DFT results

| compound | space group | case | functional | remark | result | experiment |
|---|---|---|---|---|---|---|
| HfOI₂ | R3m | at a pressure of 0.5 GPa | HSE06+D3 | - | volume 23.5 Å³ per atom | - |
| TiNb₃C₄ | Pmm2 | with the lattice vectors of TiNb₃B₄ | r2SCAN+D3(BJ)-ATM | - | density of states within about 0.2 eV of the Fermi level 0.469 states/eV per atom | - |
| Sr₂ZnN₂O₈ | C2/m | - | r2SCAN | - | calculated band gap 3.58 eV | - |
| Zn₃SSeTe | Imm2 | - | PBEsol | doubtful | static dielectric constant 10.8 | - |
| CrFe₂Rh | I4/mmm | - | MACE-MPA-0 (machine-learned potential) | without LO-TO splitting | highest zone-center phonon 219 cm⁻¹ | - |
| ZrTi₂V₆ | C2/m | at a pressure of 10 GPa | r2SCAN | - | volume 14.2 Å³ per atom | - |
| CoAuCuBi₃ | P-3m1 | - | MACE-MPA-0 (machine-learned potential) | - | shear modulus (Hill average) 24.94 GPa; Young's modulus (Hill average) 66.77 GPa; elastic constant C11 96.75 GPa; elastic constant C12 56.88 GPa; elastic constant C13 50.76 GPa; elastic constant C33 111.7 GPa | - |
| AgAuZnGeTe₄ | I-4 | - | LDA | - | calculated band gap 0.00 eV | - |
| HfAg₃ | P4/nmm | - | PET-MAD-S 1.6 (machine-learned potential) | - | elastic constant C44 58.61 GPa; Poisson's ratio (Hill average) 0.346; longitudinal speed of sound in a polycrystal 3.408 km/s; transverse speed of sound in a polycrystal 1.653 km/s; elastic Debye temperature 209.0 K | - |
| RuPt₂Ni₂Si₅ | P4mm | - | PBEsol | - | density of states within about 0.2 eV of the Fermi level 0.379 states/eV per atom | - |
| K₂CuAuC₄ | P4/mmm | with the lattice vectors of Rb₂CuAuC₄ | HSE06+BSE | - | binding energy of the lowest direct exciton 0.889 eV; energy of the lowest bright exciton 2.345 eV | - |
| Sr₃HfZrO₇ | I4mm | with the lattice vectors of Sr₃HfTiO₇ | revTPSS | - | hole mass (harmonic mean over directions) 1.306 m_e | - |
| 87R-silicon carbide | - | +1.5% [1-100] uniaxial strain | HSE06 | - | calculated smallest direct gap 4.048 eV; energy relative to the unstrained cell 3.535 meV/atom; uniaxial stress, positive in tension 7.316 GPa | unstrained SiC (cubic, F-43m): smallest direct gap 6.0 eV (300 K) |
| Rb2TlScCl6 | P4/mmm | - | PET-OMAD-S (machine-learned potential) | - | formation energy -1.72 eV per atom | - |
| GeSb₄S₇ | P-3m1 | biaxially strained by -0.75% in the (0001) plane | r2SCAN0 | - | calculated band gap 1.50 eV | - |
| IrPtRh₄Ni₂Al₈ | Imm2 | - | PET-OMat-S (machine-learned potential) | without LO-TO splitting | highest zone-center phonon 397 cm⁻¹ | - |
| GdSb2O4Cl | P4/mmm | - | PBEsol+SOC | - | electron effective mass 0.26 electron masses | - |
| PdPtFe₆ | P-6m2 | - | r2SCAN | - | density 10.04 g/cm³; mean distance to the nearest neighbour 2.597 Å; lattice constant a 5.209 Å; lattice constant c 4.480 Å; mean distance from the Pd site to its 12 nearest neighbours 2.651 Å | - |
| K₂AuCuTe₂ | C2/m | - | r2SCAN | - | formation energy -0.73 eV per atom | - |
| VZrS₄ | I-4 | - | PET-OMat-S (machine-learned potential) | - | shear modulus (Hill average) 5.44 GPa; Young's modulus (Hill average) 13.31 GPa; elastic constant C11 15.17 GPa; elastic constant C12 0.56 GPa; elastic constant C13 6.46 GPa; elastic constant C33 17.61 GPa | - |
| CaTeO3 | P21/c | - | r2SCAN | - | volume 15.4 Å³ per atom | CaTeO3 (P-1): volume 16.41 Å³/atom (200 K, diffraction) |
| YAlCl₆ | C2 | - | HSE06+BSE | - | binding energy of the lowest direct exciton 1.456 eV; energy of the lowest bright exciton 4.756 eV; refractive index at 589 nm with excitons 1.888 | - |
| VRu₃ | Pm-3m | - | HSE06 | - | volume 13.2 Å³ per atom | - |
| Li3TaNb2Co3Al3 | P1 | - | SevenNet-0 (machine-learned potential) | - | bulk modulus 137 GPa | - |